First-principles data

BaPtGe3 [Fmm2] / r²SCAN / lattice parameter c 10.25 angstrom / ρ 8.433 g cm⁻³ / average nearest-neighbor distance ⟨d_NN⟩ 2.713 angstrom / mean bond length at the Ba site for 17-fold coordination 3.479 angstrom
hcp Au [P63/mmc], +0.5% uniaxial strain along [11-20] / r²SCAN (remark: doubtful: the k-mesh, or the interpolation on it, may be too coarse) / lattice parameter c 4.866 angstrom / mean strain normal to the load axis -0.177 %; vs observed: unstrained Au (P63/mmc): a = 2.9, c = 4.88 Å (diffraction)
NiAgC4N4 [Cmcm] / r2SCAN+D3(BJ) (remark: doubtful: two programs disagree under rVV10) / lattice parameter c 6.146 angstrom
HZnOF [Pnma] / HSE06 (remark: doubtful: two programs disagree under PBEsol) / lattice parameter c 4.705 angstrom; vs observed: a = 10.228, b = 3.112, c = 4.716 Å (diffraction, on the paper's own axes)
alpha-V2O5 / r²SCAN (remark: doubtful: two programs disagree under PBEsol) / lattice parameter c 4.374 angstrom; vs observed: a = 11.51, c = 4.37 Å (single crystal, on the paper's own axes)
NaAg2ScCl6 [R-3], -2% uniaxial strain along [1-100] / r²SCAN / lattice parameter c 17.84 angstrom / ρ 3.463 g cm⁻³ / average nearest-neighbor distance ⟨d_NN⟩ 2.545 angstrom / smallest first-neighbour distance of scandium 2.493 angstrom / maximum distance from Sc to its first-shell neighbors 2.499 angstrom / mean strain normal to the load axis 0.705 %
γ-MoC, +2% biaxial strain in the (10-10) plane / r²SCAN / lattice parameter c 2.874 angstrom / ρ 8.431 g cm⁻³ / average nearest-neighbor distance ⟨d_NN⟩ 2.204 angstrom / smallest first-neighbour distance of molybdenum 2.204 angstrom / maximum distance from Mo to its first-shell neighbors 2.223 angstrom / out-of-plane strain normal to (10-10) -1.174 %; vs observed: unstrained MoC (WC type, P-6m2): density = 8.774 g/cm³ (298 K, theoretical, from lattice constants); unstrained MoC (γ, hexagonal, P-6m2): a = 2.898, c = 2.809 Å (possibly oxygen-stabilised)
ordered Sc0.25In0.25Al0.5N [P-4m2], -1.2% biaxial strain in the (100) plane / r²SCAN / lattice parameter c 9.248 angstrom / ρ 4.517 g cm⁻³ / average nearest-neighbor distance ⟨d_NN⟩ 1.959 angstrom / smallest first-neighbour distance of nitrogen 1.900 angstrom / maximum distance from N to its first-shell neighbors 2.133 angstrom / out-of-plane strain normal to (100) 0.832 %
scheelite-type LuVO4, -0.5% biaxial strain in the (110) plane / r²SCAN / lattice parameter c 10.94 angstrom / ρ 7.131 g cm⁻³ / average nearest-neighbor distance ⟨d_NN⟩ 1.818 angstrom / smallest first-neighbour distance of vanadium 1.720 angstrom / maximum distance from V to its first-shell neighbors 1.726 angstrom / out-of-plane strain normal to (110) 0.478 %; vs observed: unstrained LuVO4 (zircon type, I41/amd): density = 6.23 g/cm³
InGa2AsSb2 [P3m1], -3% biaxial strain in the (10-10) plane / r²SCAN / lattice parameter c 10.35 angstrom / ρ 5.699 g cm⁻³ / average nearest-neighbor distance ⟨d_NN⟩ 2.582 angstrom / smallest first-neighbour distance of gallium 2.551 angstrom / maximum distance from Ga to its first-shell neighbors 2.646 angstrom / out-of-plane strain normal to (10-10) 2.243 %
ZrTiAg [I4mm], -1% uniaxial strain along [100] / r²SCAN / lattice parameter c 11.85 angstrom / ρ 7.163 g cm⁻³ / average nearest-neighbor distance ⟨d_NN⟩ 2.870 angstrom / smallest first-neighbour distance of titanium 2.827 angstrom / maximum distance from Ti to its first-shell neighbors 3.125 angstrom / mean strain normal to the load axis 0.332 %
CuAl2-type Ta2Ni, +2% biaxial strain in the (100) plane / r²SCAN / lattice parameter c 4.939 angstrom / ρ 14.75 g cm⁻³ / average nearest-neighbor distance ⟨d_NN⟩ 2.570 angstrom / smallest first-neighbour distance of tantalum 2.621 angstrom / maximum distance from Ta to its first-shell neighbors 3.349 angstrom / out-of-plane strain normal to (100) -1.862 %; vs observed: unstrained Ta2Ni (I4/mcm): a = 6.197, c = 4.86 Å (diffraction)